{"compound": "ScRh3Ga2", "space_group": "P-3m1", "method": "r²SCAN", "electric field gradient Vzz at Sc [×10²¹ V/m²]": 0.24, "η of the EFG at Sc": 0.00, "abs(CQ) for Sc [MHz]": 1.29, "highest zero-field quadrupole resonance frequency of the Sc nuclei [MHz]": 0.276, "electric field gradient Vzz at Ga [×10²¹ V/m²]": 0.22, "η of the EFG at Ga": 0.00}
{"compound": "C36H30Cl4O2P2Ti", "space_group": "P-1, No. 2", "method": "r2SCAN+rVV10", "electric field gradient Vzz at Ti [×10²¹ V/m²]": -3.68, "η of the EFG at Ti": 0.10, "abs(CQ) for Ti [MHz]": 22.0, "highest zero-field quadrupole resonance frequency of the Ti nuclei [MHz]": 4.70, "electric field gradient Vzz at P [×10²¹ V/m²]": 4.18, "η of the EFG at P": 0.04}
{"compound": "C5H4ClNO2", "space_group": "P2_1/c, No. 14", "method": "r2SCAN+rVV10", "electric field gradient Vzz at N [×10²¹ V/m²]": -9.55, "η of the EFG at N": 0.88, "abs(CQ) for N [MHz]": 4.72, "highest zero-field quadrupole resonance frequency of the N nuclei [MHz]": 4.58, "electric field gradient Vzz at Cl [×10²¹ V/m²]": 36.9, "η of the EFG at Cl": 0.09}
{"compound": "Y2Zn3Sn3", "space_group": "Pmmm, No. 47", "method": "r²SCAN", "electric field gradient Vzz at Y [×10²¹ V/m²]": -0.75, "η of the EFG at Y": 0.32}
{"compound": "V10Ge6N", "space_group": "P-31m, No. 162", "method": "r²SCAN", "electric field gradient Vzz at Ge [×10²¹ V/m²]": -9.46, "η of the EFG at Ge": 0.79, "abs(CQ) for Ge [MHz]": 44.8, "highest zero-field quadrupole resonance frequency of the Ge nuclei [MHz]": 7.08, "electric field gradient Vzz at N [×10²¹ V/m²]": -0.44, "η of the EFG at N": 0.00}
{"compound": "CeAuPb", "space_group": "P6_3/mmc, No. 194", "method": "r²SCAN", "electric field gradient Vzz at Pb [×10²¹ V/m²]": -10.3, "η of the EFG at Pb": 0.02}
{"compound": "CsIn3Cl8", "space_group": "P-3m1, No. 164", "method": "r2SCAN+rVV10", "electric field gradient Vzz at Cs [×10²¹ V/m²]": -8.30, "η of the EFG at Cs": 0.00, "abs(CQ) for Cs [MHz]": 0.688, "highest zero-field quadrupole resonance frequency of the Cs nuclei [MHz]": 0.147}
{"compound": "LiH2PO4", "space_group": "Pna2_1, No. 33", "method": "r²SCAN", "electric field gradient Vzz at Li [×10²¹ V/m²]": 0.087, "η of the EFG at Li": 0.37, "abs(CQ) for Li [MHz]": 0.084, "highest zero-field quadrupole resonance frequency of the Li nuclei [MHz]": 0.043, "electric field gradient Vzz at P [×10²¹ V/m²]": -4.79, "η of the EFG at P": 0.74, "measured": "field gradient asymmetry = 0.37 (for Li, by nuclear magnetic resonance, on a single crystal), quadrupole coupling = 0.071 MHz (for Li, for ⁷Li, by nuclear magnetic resonance, on a single crystal)"}
{"compound": "zircon-type TbVO4", "method": "r²SCAN", "electric field gradient Vzz at V [×10²¹ V/m²]": -4.16, "η of the EFG at V": 0.00, "abs(CQ) for V [MHz]": 5.23, "highest zero-field quadrupole resonance frequency of the V nuclei [MHz]": 1.12, "electric field gradient Vzz at O [×10²¹ V/m²]": 1.94, "η of the EFG at O": 0.69}
{"compound": "Ca3Ga3Ge3O14", "space_group": "P321, No. 150", "method": "r²SCAN", "electric field gradient Vzz at Ca [×10²¹ V/m²]": -2.74, "η of the EFG at Ca": 0.10, "abs(CQ) for Ca [MHz]": 2.70, "highest zero-field quadrupole resonance frequency of the Ca nuclei [MHz]": 0.578, "electric field gradient Vzz at Ga [×10²¹ V/m²]": -6.76, "η of the EFG at Ga": 0.48}
{"compound": "Rb2HgGa2Cl6", "space_group": "P-1, No. 2", "method": "r2SCAN+rVV10", "electric field gradient Vzz at Rb [×10²¹ V/m²]": 1.51, "η of the EFG at Rb": 0.44, "abs(CQ) for Rb [MHz]": 4.86, "highest zero-field quadrupole resonance frequency of the Rb nuclei [MHz]": 2.51, "electric field gradient Vzz at Ga [×10²¹ V/m²]": -10.3, "η of the EFG at Ga": 0.25}
{"compound": "Y2Pt4AuGa3", "space_group": "P-4m2, No. 115", "method": "r²SCAN", "electric field gradient Vzz at Y [×10²¹ V/m²]": 6.84, "η of the EFG at Y": 0.01}